First-principles data

crystal  symmetry  case  method  result  lab value
ordered Ga1.5Al0.5O3  Cm, #8  substitutional Sn on the Ga site (site 3 of 3), 1/9 substitution  GGA-PBEsol  a 12.27 Å; b 3.032 Å; cell length c 5.867 Å; average distance from the dopant site to its 4 nearest neighbors 2.019 Å; volumetric strain based on volume per atom 3.529 %  -
ordered Hf0.5Ti0.5N  P4/nmm, #129  -  GGA-PBE  a 3.127 Å; cell length c 8.824 Å; density 9.790 g/cm³; nearest-neighbor distance averaged over all atoms 2.119 Å; minimum atomic pair distance r_min 2.058 Å  -
MnP-type palladium monogermanide  -  substitutional Al on the Ge site, 1/16 substitution  GGA-PBEsol  a 5.750 Å; b 3.521 Å; cell length c 6.236 Å; average distance from the dopant site to its 8 nearest neighbors 2.644 Å; volumetric strain based on volume per atom -0.286 %  -
diniobium carbide  P-3m1, #164  substitutional N on the C site, 16.7% N substitution  GGA-PBEsol  a 3.107 Å; cell length c 4.925 Å; average distance from the dopant site to its 6 nearest neighbors 2.166 Å; volumetric strain based on volume per atom -0.484 %  -
C3Hf2NTi2  R-3m, #166  -  GGA-PBEsol  a 3.143 Å; cell length c 30.69 Å; density 9.540 g/cm³; nearest-neighbor distance averaged over all atoms 2.200 Å; minimum atomic pair distance r_min 2.161 Å  -
CeFeSi (cerium iron silicide)  P4/nmm, #129  -  GGA-PBEsol  a 4.004 Å; cell length c 6.582 Å; density 7.052 g/cm³; nearest-neighbor distance averaged over all atoms 2.509 Å; minimum atomic pair distance r_min 2.328 Å  a = 4.062, c = 6.752 Å (tetragonal, X-ray diffraction)
In2GaSb3  Cm  Te substituting for Sb (next to 2 Ga and 2 In), 1 in 15  r²SCAN  a 7.885 Å; b 13.65 Å; cell length c 4.569 Å; average distance from the dopant site to its 4 nearest neighbors 2.890 Å; volumetric strain based on volume per atom 1.638 %  -
BiCuOTe  P4/nmm, #129  -  GGA-PBEsol  a 4.001 Å; cell length c 9.516 Å  a = 4.042, c = 9.532 Å (powder XRD)
Li2Co3NbO8  R-3m  -  GGA-PBE  a 5.835 Å; cell length c 14.03 Å  -
ordered Sc0.75Al0.25N  C2/m, #12  -  GGA-PBE  a 10.34 Å; b 3.123 Å; cell length c 5.434 Å  -
ordered Sn0.2Si0.8C  R3m, #160  substitutional As on the C site (site 3 of 5), 1/20 substitution  DFT-LDA  a 3.200 Å; cell length c 39.36 Å; average distance from the dopant site to its 3 nearest neighbors 2.259 Å; volumetric strain based on volume per atom 3.528 %  -
TaVN2 (tantalum vanadium nitride)  P-6, #174  -  r²SCAN  a 5.070 Å; cell length c 5.663 Å  -
ZrW2TiSi4  Pmm2  Sb substituting for Si (next to 6 Si, 1 Ti, 3 W and 2 Zr), 1 in 16  DFT-LDA  a 3.006 Å; b 7.872 Å; cell length c 5.228 Å; average distance from the dopant site to its 12 nearest neighbors 2.900 Å; volumetric strain based on volume per atom 1.926 %  -
infinite-layer CaCuO2  -  substitutional Sb on the Ca site, 1/8 substitution  GGA-PBEsol  a 3.849 Å; cell length c 3.174 Å; average distance from the dopant site to its 8 nearest neighbors 2.494 Å; volumetric strain based on volume per atom 1.933 %  -
hcp Pd  P63/mmc  -  GGA-PBE  a 2.766 Å; cell length c 4.641 Å; density 11.49 g/cm³; nearest-neighbor distance averaged over all atoms 2.766 Å; minimum atomic pair distance r_min 2.766 Å  Pd (Fm-3m): density = 12.02 g/cm³ (wrought metal)
B2 CoAl  Pm-3m  Ru substituting for Co, 25% Ru  GGA-PBE  a 2.897 Å; average distance from the dopant site to its 8 nearest neighbors 2.509 Å; volumetric strain based on volume per atom 4.851 %  -
MnNiP (manganese nickel phosphide)  P-62m, #189  -  DFT-LDA  a 5.722 Å; cell length c 3.373 Å  -
Ta3W3Al2  R32  -  GGA-PBEsol  a 7.154 Å; cell length c 8.724 Å  -
ordered GaSe0.75S0.25  P3m1, #156  substitutional Al on the Ga site (site 1 of 4), 1/16 substitution  PBE+D3(BJ)  a 3.738 Å; cell length c 15.76 Å; average distance from the dopant site to its 4 nearest neighbors 2.444 Å; volumetric strain based on volume per atom -0.002 %  -
silicon  -  substitutional B atom, 1/32 substitution  GGA-PBE  a 5.415 Å; average distance from the dopant site to its 4 nearest neighbors 2.073 Å; volumetric strain based on volume per atom -2.933 %  -
ordered NiGe0.5Si0.5  P21/m, #11  -  GGA-PBE  a 5.253 Å; b 3.436 Å; cell length c 5.753 Å; density 6.977 g/cm³; nearest-neighbor distance averaged over all atoms 2.316 Å; angle between the a and c axes of the conventional cell 90.03 °  -
tungsten disulfide  P63/mmc, #194  substitutional I on the S site, 1/16 substitution  PBE+D3(BJ)  a 3.164 Å; cell length c 12.44 Å; average distance from the dopant site to its 3 nearest neighbors 2.799 Å; volumetric strain based on volume per atom 3.307 %  -
Si9Ge3N16  P1  -  DFT-LDA  a 5.676 Å; b 7.837 Å; cell length c 7.855 Å  -
ordered Ge1.5Si1.5N4  P-6, #174  substitutional C on the N site (next to 3 Ge), 1/16 substitution  GGA-PBEsol  a 7.918 Å; cell length c 2.998 Å; average distance from the dopant site to its 3 nearest neighbors 1.899 Å; volumetric strain based on volume per atom 1.116 %  -
monoclinic ZrO2  P21/c  Nb substituting for Zr, 1 in 8  GGA-PBEsol  a 5.118 Å; b 5.185 Å; cell length c 5.307 Å; average distance from the dopant site to its 7 nearest neighbors 2.111 Å; volumetric strain based on volume per atom -0.772 %  -
WSeTe  -  In substituting for W in a sheet, 1 in 12  r²SCAN  a 3.486 Å; b 6.019 Å; vertical distance between the top and bottom atoms 3.814 Å; average distance from the dopant site to its 6 nearest neighbors 2.826 Å; areal strain based on area per atom 3.175 %  -
HfSn3O8  C2/m  S substituting for O (site 3 of 3), 1 in 16  DFT-LDA  a 9.644 Å; b 6.464 Å; cell length c 4.791 Å; average distance from the dopant site to its 3 nearest neighbors 2.348 Å; volumetric strain based on volume per atom 3.742 %  -
CaIn2Si2 (calcium indium silicide)  P4mm, #99  -  GGA-PBEsol  a 4.357 Å; cell length c 7.153 Å  -
KNi2Se2 (potassium nickel selenide)  I4/mmm, #139  -  r²SCAN  a 3.914 Å; cell length c 13.02 Å; density 5.236 g/cm³; nearest-neighbor distance averaged over all atoms 2.562 Å; minimum atomic pair distance r_min 2.358 Å  a = 3.909, c = 13.412 Å (300 K, diffraction)
C15 Fe2Lu  Fd-3m, #227  substitutional Cu on the Fe site, 25% Cu substitution  GGA-PBE  a 7.206 Å; average distance from the dopant site to its 6 nearest neighbors 2.583 Å; volumetric strain based on volume per atom 2.396 %  -
GeC  P3m1  -  r²SCAN  a 3.226 Å; cell length c 13.21 Å  -
B2 MnV  -  -  DFT-LDA  a 2.812 Å; density 7.907 g/cm³; nearest-neighbor distance averaged over all atoms 2.435 Å; minimum atomic pair distance r_min 2.435 Å  a = 2.904 Å (powder, X-ray Debye-Scherrer)